First-principles data

Compound, Symmetry, Case, Method, Remark, Result, experimental value
ZrSnS4, Imma, -, r2SCAN, -, calculated E_g^dir 0.715 eV, -
Zn2MgCdS3Se, Pm, -, PBEsol, -, aggregate shear-wave velocity V_S 2.360 km/s; θ_D from elastic constants 281.1 K, -
SnNiRhLaSb, P4/nmm, "neutral antisite Rh on the Sb sublattice, 30-atom cell, μ_i = μ_i(pure element)", AM05, doubtful: it includes the strain energy of another functional's geometry, E_form 2.79 eV, -
MgCN2, R-3m, -, LDA, -, electron effective mass 0.93 mₑ, -
intermetallic ZrPdIn2, P4/mmm, -, PET-OMat-S (machine-learned potential), -, volume per atom 20.1 Å³/atom, -
MgZn4Se5, I-4, "(100) surface, 9.0 Å film", r²SCAN+D4+SOC, doubtful: it includes the strain energy of another functional's geometry, E_surf 0.89 J m⁻², -
intermetallic Hf3RhPd2Al3(10-10) slab, P-62m, slab thickness = 12.4 Å, r2SCAN, -, nearest-neighbor distance averaged over all atoms 2.616 angstrom; height difference between the highest and lowest nuclei in the film 10.58 angstrom; shortest interatomic distance 2.519 angstrom, -
Sc3Cu2Al7, C2/m, "Ge substituting for Al (6-fold site), 1 in 21", MACE-MPA-0 (machine-learned potential), -, substitution energy E_sub 0.24 eV, -
BiSF, Pnma, "free-standing 2D crystal, 2 monolayers", HSE06+D3(BJ), -, calculated energy gap 2.90 eV, -
intermetallic Mg3Hf3Zr, P63/m, -, LDA, -, D(E) averaged from about 0.4 eV below to about 0.4 eV above E_F 0.870 states/eV per atom, -
copper vanadium oxide (CuVO3), Cm, "(010) facet, slab thickness = 9.4 Å", r2SCAN, -, ionisation energy 4.88 eV, -
MgHgI2, R-3m, "(11-20) surface, 8.2 Å film", LDA, "doubtful: the cells may differ in a second way, such as a distortion that only some of them made, so their differences needn't come from the stated change", electron affinity χ 3.33 eV, -
Ti3Ir4In, P4/mmm, "Ge substituting for In, 1 in 4", MS-PBEl, -, D(E) averaged from about 0.4 eV below to about 0.4 eV above E_F 0.555 states/eV per atom, -
intermetallic Sc5Ir4In, P4/mmm, -, WC, doubtful: it includes the strain energy of another functional's geometry, enthalpy of formation -0.93 eV per atom, -
3R-silver indium oxide, -, "Te atom occupying an Ag lattice site, 14.3% Te doping", r2SCAN, -, lattice constant a 3.282 angstrom; unit cell dimension c 19.18 angstrom; mean dopant–neighbour distance over the 2 closest atoms 2.174 angstrom; ΔV/V (per-atom volumes) 1.066 %, -
magnesium titanium tantalum oxide (MgTiTa2O8), C2, "Nb atom occupying a Ti lattice site, 1 of 4 replaced", r2SCAN, -, substitution energy E_sub 2.19 eV, -
scandium nickel fluoride (ScNiF5), C2/c, "neutral missing F atom (3-fold site), 28-atom supercell", HSE06, not the ground state, calculated max. energy gap near E_F 3.006 eV; calculated HOMO-LUMO energy gap ΔE_HL 3.006 eV; net spin magnetization integrated over the cell 7 Bohr magnetons; maximum spin magnetic moment on a single atom 1.804 Bohr magnetons, -
intermetallic NbIr2Cu, I4/mmm, -, r²SCAN+SOC, doubtful: it includes the strain energy of another functional's geometry, enthalpy of formation -0.42 eV per atom, -
SnReS3Se, C2/m, -, vdW-DF, -, D(E) averaged from about 0.4 eV below to about 0.4 eV above E_F 0.255 states/eV per atom, -
CaAl3Ge, P1, "Y substituting for Ca, 1 in 5", HSE06, -, D(E) averaged from about 0.4 eV below to about 0.4 eV above E_F 0.327 states/eV per atom, -
C15 NbCr2, Fd-3m, "Ag substituting for Nb, 1 in 8", PBEsol, -, substitution energy E_sub 1.46 eV, -
Ba2SbSnP(100) slab, P21/m, slab thickness = 7.4 Å, PBEsol, -, ionisation energy 2.98 eV, -
CZTS (Cu2ZnSnS4), I-42m, "Pd atom occupying a Cu lattice site, 1 of 10 replaced", PBEsol, -, calculated HOMO-LUMO energy gap ΔE_HL 0.000 eV, -
β-lithium orthotantalate, -, "Re atom occupying a Ta lattice site, 1 of 4 replaced", r2SCAN, -, calculated max. energy gap near E_F 2.409 eV; calculated HOMO-LUMO energy gap ΔE_HL 0.584 eV, undoped Li3TaO4 (C2/c): smallest direct gap = 4.85 eV (diffuse reflectance)
AlNb4GeC2, P-6m2, -, SevenNet-l3i5 (machine-learned potential), -, volume per atom 14.7 Å³/atom, -
Bi3YO4Se2, Amm2, -, PBEsol, doubtful, electron effective mass 0.58 mₑ, -
yttrium platinum silicide (Y2Pt5Si2), P4/mmm, "neutral missing Si atom, 36-atom supercell", r2SCAN, -, D(E) averaged from about 0.4 eV below to about 0.4 eV above E_F 0.363 states/eV per atom, -
TiPd2Sn, -, "(100) film, about 8 Å thick ({110} on the underlying tetragonal axes), with Rh for the outermost Pd", PBEsol+DMFT, -, long-time d-shell moment in the paramagnet (maximum over sites) 0.770 Bohr magnetons; max. d-shell μ_inst 1.727 Bohr magnetons; m*/m_band 1.469, -
A15 PtNb3, Pm-3n, "Ru atom occupying a Nb lattice site, 1 of 24 replaced", PBEsol, -, substitution energy E_sub 0.07 eV, -
SrLa2RuO6, R-3, -, HSE12s, -, calculated max. energy gap near E_F 2.654 eV; calculated HOMO-LUMO energy gap ΔE_HL 2.654 eV; maximum spin magnetic moment on a single atom 1.702 Bohr magnetons, -
Mg2Cd2Zn2Se5S, C2, -, SOGGA11-X, doubtful: it includes the strain energy of another functional's geometry, "E_mix (ref. MgCdZnS3 and MgCdZnSe3, both Imm2) 0.259 meV/atom", -
titanium palladium telluride (TiPdTe4), P-3m1, "Ni atom occupying a Pd lattice site, 1 of 4 replaced", r2SCAN, doubtful: it includes the strain energy of another functional's geometry, substitution energy E_sub 0.22 eV, -